Computed values

| compound | symmetry | case | theory | remark | E_vac − E_VBM [eV] | measured |
|---|---|---|---|---|---|---|
| nantokite (copper(I) chloride) | - | (110) surface, 3.8 Å thick film | r2SCAN meta-GGA | - | 4.80 | - |
| 3R-WS2 | R3m | sheet, 1 layer | vdW-DF-cx | - | 5.80 | WS2 (R3m): ionisation energy = 5.74 eV (film, 1 layer) |
| Bi2O2Se | I4/mmm | (101) surface, 11.2 Å film | LAK | - | 4.74 | Bi2O2Se (I4/mmm): ionisation energy = 5.1 eV (n-type, valence band level) |
| (100) tetragonal Ge2Si5C surface | I-4 | 13.2 Å thick film | GGA-PBEsol | - | 4.89 | - |
| MgBe3O4 | Cm | (010) surface, 4.3 Å film | PW91 | - | 5.73 | - |
| SiGe | Pmm2 | (010) surface, 21.8 Å film, hydrogen-capped | DFT-LDA | - | 4.20 | - |
| (010) monoclinic SnGe2Te3 surface | Cm | 6.5 Å thick film | PW91 | - | 4.56 | - |
| (100) orthorhombic HfBaTe3 surface | Pnma | 12.0 Å thick film | GGA-PBE | - | 4.95 | - |
| Ca2SnGe | Amm2 | (010) surface, 4.6 Å film | r2SCAN meta-GGA | - | 2.87 | - |
| tetragonal germanium disulfide | P42/nmc | freestanding sheet, 4-layer | PBEsol+D3 | - | 5.62 | - |
| hexagonal indium monosulfide | P-6m2 | freestanding sheet, 2-layer | PBE+D3(BJ) | - | 6.10 | - |
| 3R-molybdenum diselenide | - | freestanding sheet, 2-layer | r2SCAN+rVV10 | doubtful | 5.21 | - |
| HfSn2SSe5 | Cm | sheet, 2 layers | r2SCAN+D3(BJ) | - | 6.27 | - |
| (11-20) trigonal Al3P2As surface | P3m1 | 5.9 Å thick film | PBE+D3(BJ) | - | 5.48 | - |
| (001) orthorhombic Zn2Mg3O5 surface | Immm | 22.5 Å thick film | GGA-PBEsol | - | 4.31 | - |
| NaBiS2 | Fdd2 | (010) surface, 8.7 Å film | GGA-PBEsol | - | 4.80 | - |